| Formula | Space group | Case | Functional | Remark | Result | experiment |
|---|---|---|---|---|---|---|
| tetragonal CaCuRuSi2 | No. 119 | - | rSCAN | - | DOS within ~0.2 eV of EF 0.522 states/eV per atom | - |
| tetragonal AgHg2InS4 | No. 121 | +3% [001] uniaxial strain | DFT-HSE06 | - | mean atomic volume 25.5 A^3/atom | - |
| rhombohedral TiCl3 | No. 148 | at 3 GPa | HSE06+D3(BJ) | doubtful | computed band-gap energy 2.22 eV | - |
| monoclinic Zn6S5Te | No. 8 | - | optPBE-vdW | - | CBM effective mass 0.15 m0 | - |
| hexagonal Mg5Pd | No. 189 | - | DFT-HSE06 | - | mean atomic volume 19.6 A^3/atom | - |
| rhombohedral GeVTe3 | No. 148 | constrained to the GeCrTe3 lattice | rVV10 | - | min. optical phonon freq. at Γ (imag. as negative) -140.5 cm⁻¹ | - |
| Sn5Si2C | P3m1 | at 4 GPa | DFT-PBEsol | - | DOS within ~0.2 eV of EF 0.283 states/eV per atom | - |
| CoPt8 | I4/mmm | +1.5% biaxial strain in the (001) plane | DFT (LDA) | - | total magnetic moment per atom 0.42 μB per atom | - |
| tetragonal AuPd | No. 141 | - | r2SCAN+D3(BJ)-ATM | - | mean atomic volume 16.0 A^3/atom | - |
| rhombohedral ScGa2Al2N5 | No. 160 | - | PET-OMat-S (machine-learned potential) | - | min. optical phonon freq. at Γ (imag. as negative) 73.30 cm⁻¹ | - |
| rhombohedral Al2O3 | No. 148 | - | DD-r2SCANH | - | computed smallest valence-to-conduction band gap at the same k-point 10.04 eV | Al2O3 (hR10, R-3c): band gap 8.7 eV (ceramic, >99% purity) |
| orthorhombic SrPbO2 | No. 59 | - | DFT-PBEsol | - | direction-averaged optical dielectric constant 5.221; directionally averaged long-wavelength refractive index 2.285 | - |
| orthorhombic Ga3BP3Sb | No. 38 | - | AM05 | - | computed band-gap energy 0.81 eV | - |
| tetragonal HgZn4S5 | No. 82 | +1.6% isotropic strain within the (001) plane | r2SCAN+SOC | - | mean atomic volume 20.9 A^3/atom | - |
| Ba3MoO6 | R-3 | - | r2SCAN+rVV10 | - | mean atomic volume 18.2 A^3/atom | - |
| NaPS2 | C2/c | - | PET-MAD-S 1.6 (machine-learned potential) | without LO-TO splitting | highest-frequency Γ mode without LO–TO splitting 473 cm⁻¹ | - |
| triclinic Cu2InAlSeS3 | No. 1 | - | DFT-r2SCAN | - | E_f -0.77 eV per atom | - |
| tetragonal Al6As5Sb | No. 115 | - | PET-OMat-S (machine-learned potential) | - | C44 47.29 GPa; νH 0.256; HV (empirical estimate) 5.624 GPa; longitudinal wave velocity of the polycrystalline aggregate 5.535 km s⁻¹; S-wave velocity of the polycrystalline material 3.171 km s⁻¹; ΘD (elastic) 360.6 K | - |
| Sn2TiO4 | P-3m1 | - | evGW0@r2SCAN | - | computed smallest valence-to-conduction band gap at the same k-point 3.132 eV | Sn2TiO4 (P42/mbc): band gap 1.5 eV (powder, surface photovoltage spectroscopy) |
| tetragonal Rb2MgGeTe4 | No. 121 | - | SCAN | doubtful: it includes the strain energy of another functional's geometry | E_f -0.82 eV per atom | - |
| rhombohedral Pb4CdSTe4 | No. 166 | at 2 GPa | DFT-HSE06 | - | mean atomic volume 30.3 A^3/atom | - |
| tetragonal Mg4ZnS5 | No. 87 | - | EV93 | doubtful | harmonic average of the effective mass of holes over crystal directions 0.795 m0 | - |
| tetragonal Al6P5As | No. 115 | -0.8% [001] uniaxial strain | SOGGA11 | - | mean atomic volume 20.7 A^3/atom | - |
| tetragonal Ru2Ni | No. 139 | - | DFT-HSE06 | - | DOS within ~0.2 eV of EF 0.881 states/eV per atom; mean carrier speed at the Fermi energy 4.779 10⁵ m/s; G_VRH 139.1 GPa; E_Hill 357.4 GPa; C11 460.5 GPa; C12 184.5 GPa | - |
| monoclinic GaIn3As2PSb | No. 8 | - | DFT-PBEsol | - | E_f -0.16 eV per atom | - |
| orthorhombic InGa2AlSb2As2 | No. 38 | - | DFT-PBEsol | - | E_f -0.16 eV per atom | - |
| monoclinic AlB2N3 | No. 8 | at 12 GPa | DFT (LDA) | - | mean atomic volume 7.9 A^3/atom | - |
| matlockite-type BaFCl | No. 129 | [001], [110] shear strain component = +3.6% | PET-MAD-S 1.6 (machine-learned potential) | without LO-TO splitting | highest-frequency Γ mode without LO–TO splitting 280 cm⁻¹ | - |
| CdI2-type VI2 | - | - | r2SCAN+D3(BJ) | - | mean atomic volume 32.3 A^3/atom | - |
| In3Ga2B2P7 | R3m | - | DFT-r2SCAN | - | mean atomic volume 20.1 A^3/atom | - |
| orthorhombic La2NiZn | No. 38 | +1.5% isotropic strain within the (001) plane | PET-OMat-S (machine-learned potential) | - | strain energy per atom 1.713 meV per atom; direction-averaged in-plane stress σip (positive for tension) 0.731 GPa | - |
| LiIrS2 | R-3m | - | DFT-r2SCAN | - | mean atomic volume 16.1 A^3/atom | - |